formula; symmetry; system; method; remark; result; lab value
CrCoCuIn; P4/nmm, tetragonal; superlattice period 1 + 1; r2SCAN; doubtful: it relaxed to a cell whose proportions differ from the given one's by over 8%; magnetic moment per atom 1.11 μB/atom; -
Ta2WTi; P4/mmm, tetragonal; -; WC; -; electronic density of states near the Fermi level (within about 0.4 eV) 1.355 states/eV per atom; -
tetragonal CrB; -; -; HSE12; -; calculated band gap 0.00 eV; CrB (orthorhombic, Bf type, Cmcm): band gap = 0 eV (metallic, no gap)
ε-TiO; -; -; AM05; -; electronic density of states near the Fermi level (within about 0.4 eV) 0.281 states/eV per atom; -
YNi2Si2; P4/nmm, tetragonal; -; MACE-MPA-0 (machine-learned potential); -; E_form -0.85 eV per atom; -
fluorite-type PtAl2; -; -; r²SCAN+SOC; -; mean atomic volume 17.1 Å³/atom; volume = 17.20 Å³/atom (diffraction)
MgMnW2O8; P2; 1 + 1 superlattice; optB88-vdW; not the ground state; magnetic moment per atom 0.42 μB/atom; -
LuNiAl2; Cmcm; -; PBEsol; -; mean atomic volume 16.5 Å³/atom; -
rock-salt ZnTe; -; -; r2SCAN; -; mean atomic volume 23.5 Å³/atom; ZnTe (F-43m): volume = 28.22 Å³/atom (diffraction)
Pt2Ag; P-3m1, trigonal; -; HSE06; -; mean atomic volume 15.7 Å³/atom; -
TiBrClI2; Cmmm, orthorhombic; superlattice period 1 + 1; PET-OMat-S+D3(BJ) (machine-learned potential); -; "Voigt–Reuss–Hill shear modulus 10.20 GPa; modulus of elasticity (Hill average) 25.22 GPa; Poisson's ratio (Voigt–Reuss–Hill average) 0.236"; -
TaTiMn4B2; Amm2, orthorhombic; superlattice period 1 + 1; r2SCAN; -; "electronic density of states near the Fermi level (within about 0.4 eV) 0.702 states/eV per atom; spin polarization around the Fermi energy 24.92 %; largest local magnetic moment (spin contribution) 1.270 Bohr magnetons"; -
SrCaGe2O6; P4/mmm; 1 + 1 superlattice; r2SCAN; -; E_form -2.43 eV per atom; -
VRu2Zn; P4/mmm, tetragonal; -; PET-MAD-S 1.6 (machine-learned potential); -; mean atomic volume 13.3 Å³/atom; -
GdZn2Si2; I4/mmm, tetragonal; -; PBEsol; -; "crystallographic density Dx 6.706 g cm⁻³; average nearest-neighbor distance 2.552 Å; lattice constant a 3.988 Å; c lattice constant 10.72 Å; mean nearest-neighbour (NN) distance of silicon for a coordination number of 5 2.468 Å"; -
ordered Zn0.5Hg0.5AsP; R3m, rhombohedral; superlattice period 1 + 1; PBEsol; -; mean atomic volume 19.2 Å³/atom; -
Ni3Sb; Pm-3m, cubic; -; r2SCAN; -; electronic density of states near the Fermi level (within about 0.4 eV) 0.757 states/eV per atom; -
MnNi5; Amm2, orthorhombic; -; r²SCAN+rVV10; -; magnetic moment per atom 1.20 μB/atom; -
Y2NiRh; Pmmn, orthorhombic; superlattice period 2 + 2; r2SCAN; -; "crystallographic density Dx 6.507 g cm⁻³; average nearest-neighbor distance 2.716 Å; lattice constant a 4.245 Å; b 5.522 Å; c lattice constant 14.78 Å; mean nearest-neighbour (NN) distance of nickel for a coordination number of 8 2.806 Å"; -
ordered TiNiSi0.5Ge0.5; Pmc21, orthorhombic; superlattice period 4 + 4; PET-OMat-S (machine-learned potential); -; B0 160 GPa; -
NbPd4; I4/m, tetragonal; -; BEEF-vdW; -; mean atomic volume 15.9 Å³/atom; -
KRbTiCl5; Pmm2, orthorhombic; superlattice period 2 + 2; r2SCAN; -; calculated band gap 0.00 eV; -
ordered Sc0.5In0.5N; P-421m, tetragonal; superlattice period 2 + 2; PBEsol; -; median ħω of optical transitions 5.468 eV; -
ordered ScAgCuIn0.5Ga0.5; P-4m2, tetragonal; superlattice period 3 + 3; r2SCAN; -; calculated band gap 0.00 eV; -
YScN2; P4/mmm, tetragonal; superlattice period 3 + 3; r2SCAN; -; mean atomic volume 13.2 Å³/atom; -
ZrSnPt2S2Se6; Pm; 2 + 2 superlattice; r²SCAN+D3(BJ); -; mean atomic volume 22.9 Å³/atom; -
MgCoPtIn; P4/mmm, tetragonal; superlattice period 2 + 2; TM; -; electronic density of states near the Fermi level (within about 0.4 eV) 0.631 states/eV per atom; -
ordered Na0.5Li0.5ScS2; P3m1, trigonal; superlattice period 2 + 2; mBJ; -; "directionally averaged hole effective mass (harmonic mean) 0.660 m_e; median ħω of optical transitions 5.620 eV"; -
Pb3SnSeSTe2; Cm, monoclinic; superlattice period 1 + 1; HSE06; -; "strong-absorption onset (α = 10 μm⁻¹) 1.440 eV; R(589 nm) 53.03 %; RI at 589 nm 5.752; 589 nm extinction coefficient 1.843; RI at 193 nm 1.047; 193 nm extinction coefficient 1.682"; -
ordered SnMo0.5W0.5O4; Imm2, orthorhombic; superlattice period 1 + 1; r2SCAN; -; E_form -1.95 eV per atom; -
cubic LaAlO3; Pm-3m; -; PBEsol; -; mean atomic volume 10.7 Å³/atom; volume = 11.08 Å³/atom (diffraction)
CoIr2PdSi2Ge2; Pm, monoclinic; superlattice period 1 + 1; SevenNet-l3i5 (machine-learned potential); -; B0 153 GPa; -